Computed values

Within r2SCAN, Rb2WClI2Br3 (space group #42) (ε_[100] = -0.5%, uniaxial) is found to have a V/N of 35.0 Å3/atom. Within HSE06, Cs2NaScCl6 (space group #123) (P4/mmm chemical order, 33% hetero-pairs) is found to have a V/N of 30.5 Å3/atom. Within PBEsol, MgCu3S2Se2 (space group #160) is found to have a formation enthalpy of -0.37 eV atom⁻¹. Within r2SCAN, CaRu2S5O (space group #8) (ε_[100] = -2%, uniaxial) is found to have a longest Ca–neighbour distance in the first coordination sphere of 2.216 Å and a mean strain normal to the load axis of 0.689 %. Within PBEsol, Ga2S3 (space group #8) (+1.6% strain along [001], no Poisson relaxation) is found to have a computed direct gap Eg,dir of 1.255 eV. As measured, unstrained Ga2S3 (monoclinic, Cc) has a band gap of 3.05 eV (single crystal, 300 K, thermoreflectance). Within r2SCAN, Ta2AgCo3Ni2 (space group #65) is found to have a computed band gap Eg of 0.00 eV. Fe2CoNi4 (space group #44) was studied in r2SCAN, where its density of electronic states g(E) within roughly 0.2 eV on either side of the Fermi level equals 0.782 states/eV per atom, its near-EF spin polarization equals -64.53 % and its largest local spin magnetic moment μ_spin equals 3.029 μ_B. Within rev-vdW-DF2, Mg2Au2Ga (space group #71) is found to have a density of electronic states g(E) within roughly 0.2 eV on either side of the Fermi level of 0.283 states/eV per atom. Within MACE-MPA-0 (machine-learned potential), Y3NiCd2 (space group #164) is found to have a compression modulus of 62 GPa. TaNb5C6 (space group #155) (biaxially strained by -1.5% in the (0001) plane) was studied in PBEsol, where its density of electronic states g(E) within roughly 0.4 eV on either side of the Fermi level equals 0.411 states/eV per atom, its E_strained − E_unstrained equals 11.00 meV/atom and its avg. in-plane stress (+ = tension) equals -9.252 GPa. CsCaSbCl6 (space group P312) (+1% biaxial strain in the (0001) plane, other dimensions held) was studied in HSE06, where its computed band gap Eg equals 4.45 eV. Within PBEsol, Zn3InBiSe6 (space group #146) is found to have a V/N of 26.3 Å3/atom. Ga4BN4As (space group R3m) was studied in r2SCAN+rVV10, where its density of electronic states g(E) within roughly 0.2 eV on either side of the Fermi level equals 0.102 states/eV per atom. Within DD-r2SCANH, ZnSiO3 (space group #51) is found to have a computed direct gap Eg,dir of 6.254 eV. Ag2AsOF5 (space group #44) (biaxially strained by +2% in the (001) plane) was studied in MS-PBEl, where its median energy of optical excitations equals 9.666 eV, its E_strained − E_unstrained equals 1.668 meV/atom and its avg. in-plane stress (+ = tension) equals 0.965 GPa. Within HSE06, BaRu2SiP (space group I4mm) is found to have an elastic stiffness c33 of 80.93 GPa, an elastic stiffness c44 of 49.60 GPa, a Voigt-Reuss-Hill Poisson ratio ν_VRH of 0.191, a speed of sound (longitudinal, polycrystalline) of 4.962 km s⁻¹, a polycrystalline transverse sound velocity of 3.066 km s⁻¹ and a Debye characteristic temperature from elastic data of 372.0 K.